Simulation summary

Formula  Space group  System  Theory  Remark  Result  experiment
Sr$_{2}$AlNbO$_{6}$  P4/mmm, #123  -3% biaxial strain in the (100) plane  B3LYP  -  theoretical E$_{g}$ (direct) 2.528 eV  -
B2 AlIr  Pm-3m  -  DFT (PBEsol)  -  mean Fermi speed 4.637 10⁵ m/s  -
NaAu$_{3}$Se$_{2}$  P$\bar{3}$m1, #164  -  vdW-DF-cx  -  CBM effective mass 0.23 mₑ  -
WSTe  R3m, #160  -  PBE+D3(BJ)  -  cell parameter a 3.324 Å; c lattice constant 19.13 Å; D$_{calc}$ 9.345 g/cm³; average nearest-neighbor distance 2.523 Å  -
hexagonal WN  P$\bar{6}$m2, #187  -  RPBE  -  cell volume per atom 10.5 Å³/atom  volume 10.23 Å³/atom (diffraction)
Cd$_{2}$Zn$_{3}$Se$_{4}$Te  Imm2, #44  -  DFT-LDA  doubtful: the gap is so narrow that the bands may be inverted  hole effective mass (harmonic mean over directions) 0.087 mₑ  -
CsRbTeI$_{6}$  F$\bar{4}$3m, #216  +1.5% uniaxial strain along [001]  SCAN  -  CBM effective mass 0.25 mₑ  -
WMoSe$_{4}$  P$\bar{3}$m1, #164  -  optB88-vdW  -  cell volume per atom 21.4 Å³/atom  -
AgThCuS$_{3}$  Cmcm, #63  on the lattice of KThCuS3  SevenNet-0 (machine-learned potential)  without LO-TO splitting  highest phonon wavenumber at q = 0 (without LO–TO splitting) 292 cm^-1  -
SrCrGe$_{3}$O$_{9}$  Cc, #9  -  DFT (r2SCAN)  -  maximum atom-resolved spin moment 2.060 Bohr magnetons  -
B2 PtAl  -  -  EAM (force field)  -  cell volume per atom 15.4 Å³/atom  -
Sr2RuSnO6  Fm-3m  -  DFT (r2SCAN)  -  net magnetic moment μ 0.20 μ_B/atom  -
W$_{2}$Rh$_{2}$C  R$\bar{3}$m, #166  -  DFT (PBEsol)  -  electronic DOS in a window of about ±0.2 eV centered on the Fermi energy 0.782 states/eV per atom  -
NbMo2ReS8  P-6m2  -  DFT-LDA  doubtful: it includes the strain energy of another functional's geometry  enthalpy of formation -1.14 eV per atom  -
Li$_{2}$ScYS$_{4}$  C2/m, #12  -  MS2  -  enthalpy of formation -2.00 eV per atom  -
Ca$_{2}$H$_{2}$ClBr  P4mm, #99  -  r2SCAN+D3(BJ)  -  lowest zone-centre optic mode frequency (negative when imaginary) 113.2 cm^-1  -
diamond (C)  -  -2% biaxial strain in the (001) plane  GFN1-xTB (tight binding)  -  theoretical E$_{g}$ (direct) 5.811 eV  unstrained C (diamond, Fd-3m): smallest direct gap 7.3 eV
SbScS$_{2}$Te  Imm2, #44  -  PET-OMAD-S (machine-learned potential)  -  cell volume per atom 29.7 Å³/atom  -
cubic CsPbCl3  Pm-3m  -  HSE06@PBE  -  theoretical E$_{g}$ (direct) 2.822 eV  -
K$_{2}$LiInCl$_{6}$  P4/mmm, #123  -  PET-OMat-S (machine-learned potential)  -  enthalpy of formation -1.71 eV per atom  -
CdS  P6$_{3}$mc, #186  on the lattice of CdSe  Stillinger-Weber (force field)  -  Hill shear modulus 36.06 GPa; VRH-averaged elastic modulus E 85.22 GPa; second-order elastic constant C$_{11}$ 94.56 GPa; second-order elastic constant C$_{12}$ 21.63 GPa; second-order elastic constant C$_{13}$ 17.59 GPa; second-order elastic constant C$_{33}$ 98.61 GPa  unstrained CdS (P63mc): shear modulus 15 GPa, Young's modulus 42 GPa, C11 90.7 GPa, C33 93.8 GPa; unstrained CdS (hexagonal, P63mc): C12 58.1 GPa (single crystal, constant electric field); unstrained CdS (wurtzite, P63mc): C13 46.15 GPa
Be$_{5}$Fe$_{2}$Al$_{4}$  C2/m, #12  -1.2% biaxial strain in the (001) plane  DFT (PBE)  -  largest Al–ligand distance in the first coordination shell 2.979 Å; perpendicular strain ε$_{⊥}$ along the (001) normal 0.559 %  -
Al$_{4}$AsN$_{3}$  P$\bar{4}$3m, #215  -  DFT (PBE)  -  cell volume per atom 13.4 Å³/atom  -
Pd2GeSi  Pmn21  -0.75% uniaxial strain along [001]  DFT (PBEsol)  -  largest Si–ligand distance in the first coordination shell 2.868 Å; mean ε$_{trans}$ 0.322 %  -